{"compound": "La2Te2S", "space_group": "Cmc21", "method": "hybrid DFT (HSE06)", "calculated band gap [eV]": 1.9}
{"compound": "Na2MnSnS4", "space_group": "I-4", "method": "hybrid DFT (HSE06)", "magnetic moment [μB/atom]": 0.0}
{"compound": "Sm₄Cd₃", "space_group": "R3̄, #148", "method": "DFT (r2SCAN)", "remark": "4f moments left out", "magnetic moment [μB/atom]": 0.3}
{"compound": "K₃TeCl", "space_group": "P2₁/m, #11", "method": "r2SCAN+rVV10", "shear modulus [GPa]": 7, "Young's modulus [GPa]": 19}
{"compound": "orthorhombic NdFeO₃", "method": "r2SCAN+U", "formation energy [eV/atom]": -2.8, "observed": "formation enthalpy -1358 kJ/mol (298.15 K, solid-state electrochemical cells and DSC)"}
{"compound": "V2PdN", "space_group": "P63/mmc", "method": "DFT (r2SCAN)", "magnetic moment [μB/atom]": 0.0}
{"compound": "kyanite (Al₂SiO₅)", "system": "(101)-oriented surface", "method": "DFT (r2SCAN)", "surface energy [J/m2]": 1.5}
{"compound": "ordered Hf₀.₅Ti₀.₅O₂", "space_group": "Cmmm, #65", "method": "DFT (r2SCAN)", "density [g/cm³]": 7.01, "cohesive energy [eV/atom]": 7.24, "observed": "Hf0.5Ti0.5O2 (Pbcn): density 7.21 g/cm³"}